Simulation summary

Task: estimate the DFT-PBEsol result for Ta2CoAl4 (Cm).
Answer: magnetic moment 0.04 Bohr magnetons per atom

Q: What does PBEsol+SOC give for L10 CoPt (uniaxial strain ε = -0.5% along [001])?
A: The magnetic moment is 1.06 Bohr magnetons per atom.
In experiments on unstrained CoPt (P4/mmm), the net moment is 1.2 μB/atom.

Q: What does SCAN+rVV10 give for YFe2O6 (P-31m)?
A: The magnetic moment is 0.56 Bohr magnetons per atom.

Q: What does LDA+U give for Ba2FeTaO6 (Fm-3m) (120° spin spiral)?
A: The magnetic moment is 0.00 Bohr magnetons per atom.